Computed values

DFT-r2SCAN predicts that the Li-Sr-Zn compound LiSr₂Zn (Amm2, no. 38) has an enthalpy of formation of -0.08 eV atom⁻¹.

RPBE gives the (110) surface of NiZr2N2 (I4/mmm) a H adsorption energy (RPBE) of -0.667 eV.

DFT-r2SCAN gives Sr₃FeRhO₆ (strontium iron rhodium oxide) (R3̄c, no. 167) a volume of 13.2 Å³ per atom.

DFT-r2SCAN predicts that a (112)-oriented surface of Sr-Cd-Ga compound SrCdGa₃ (I4̄m2, no. 119) has a work function of 3.89 eV.

r²SCAN+rVV10 predicts that Y₈Ge₃Te₄Se (R3̄m, no. 166) has a net magnetization of 0.00 μB per atom.

DFT-r2SCAN predicts that Y4GaN3 (P63/mmc) has a volume of 17.2 Å³ per atom.

r²SCAN+rVV10 gives SrMnSb₂ (strontium manganese antimonide) (P4/nmm, no. 129) a max. atomic moment of 4.13 μB, a magnetisation μ_0M of 0.00 T, an unsigned degree of spin polarisation at E_F of 0.00 % and an E(lowest non-FM order) − E(FM) of -324 meV per magnetic atom. When SrMnSb2 (orthorhombic Pnma) is measured, the ordered moment is 4 μB (single crystal, for Mn, 80 K, single-crystal neutron diffraction).

r²SCAN+rVV10 predicts that Cu₂HgSnTe₂S₂ (P1, no. 1) has a volume of 25.0 Å³ per atom.

r²SCAN+rVV10 gives SiSe (Pmma, no. 51) (element: Se) a surface selenium vacancy formation energy of 2.20 eV.

DFT-r2SCAN gives a (100)-oriented surface of ZrTi₂Ge (zirconium titanium germanide) (P4₂/n, no. 86) a γ_surf of 1.88 J/m^2.

DFT-r2SCAN predicts that a (130)-oriented surface of Ba-Pd-Ag compound BaPd₃Ag₂ (Cmmm, no. 65) has a work function of 3.67 eV.

r²SCAN+U predicts that Mg₄Mn₅Te₃O₁₈ (P1̄, no. 2) has an enthalpy of formation of -2.07 eV atom⁻¹.

r²SCAN+U gives the neutral V_O defect in Mg₂Ni₂Ta₂O₉ (magnesium nickel tantalum oxide) (P3̄c1, no. 165) a total magnetic moment change ΔM upon vacancy formation of 0.00 μB.

r²SCAN+rVV10 predicts that a (100)-oriented surface of Ca-Tl-Bi compound CaTlBi₂ (P4/mmm, no. 123) has a work function of 4.05 eV.

DFT-r2SCAN gives the neutral V_Ni defect in L10 NiPt (Ni-rich) an E_form of 1.06 eV.

DFT-r2SCAN gives the (10-10) surface of Ra4HfO6 (R-3c) a γ_surf of 0.75 J/m^2.